According to PBEsol, Fe9Al2Zn [P-3m1] has a net magnetization of 1.69 Bohr magnetons per atom.

At the PBEsol level, Hf4BN3 [Pm-3m] shows a volume of 11.9 Å3/atom.

According to MACE-MPA-0 (machine-learned potential), SrNiAgGa [R3m] (on the lattice of SrNiCuGa) has a softest optical mode frequency at q = 0 (negative if unstable) of 83.04 cm⁻¹.

According to HSE06, GaAl2P3 [I-4m2] has a calculated smallest valence-to-conduction band gap at the same k-point of 2.621 eV.

At the PET-OMat-S (machine-learned potential) level, Sc3FeO [Pm-3m] shows a B_0 of 90 GPa.

At the PET-OMat-S (machine-learned potential) level, CoAg3C6As6 [P-31m] shows a softest optical mode frequency at q = 0 (negative if unstable) of -66.31 cm⁻¹.

At the r2SCAN level, ordered AlAs0.6Sb0.4 [R3m] (on the lattice of Ga5As3Sb2) shows a mean distance to the closest neighbouring atom of 2.493 Å and a mean distance between the aluminum site and the 4 closest atoms of 2.540 Å.

At the HSE06 level, SrGaSi [Pmmm] shows a formation energy of -0.48 eV/atom.

At the vdW-DF3-opt1 level, NiAs-type niobium monosulfide [P6_3/mmc] (remark: without LO-TO splitting) shows a maximum zone-center phonon frequency (no LO-TO splitting) of 390 cm⁻¹.

According to MS2, Ru7Rh [Fm-3m] has a calculated electronic band gap of 0.00 eV.

At the r2SCAN level, Ca2Rh [I4/mcm] shows a density of states within about 0.2 eV of the Fermi energy of 0.551 states/eV per atom, a Drude ħω_p (rms average over x, y and z) of 4.408 eV, a free-carrier plasma energy in the ab plane of 3.961 eV, an intraband plasma energy for polarisation parallel to the c axis of 5.188 eV, a bulk resistivity × MFP, directional mean of 15.43 10⁻¹⁶ Ω m² and an in-plane ρλ product of 17.66 10⁻¹⁶ Ω m².

At the PET-OMAD-S+D3(BJ) (machine-learned potential) level, zirconium(IV) sulfide [R-3m] (remark: without LO-TO splitting) shows a maximum zone-center phonon frequency (no LO-TO splitting) of 333 cm⁻¹. In the lab, ZrS2 (1T trigonal (phase I), P-3m1) shows a highest zone-centre phonon of 332.7 cm⁻¹ (powder, Raman scattering).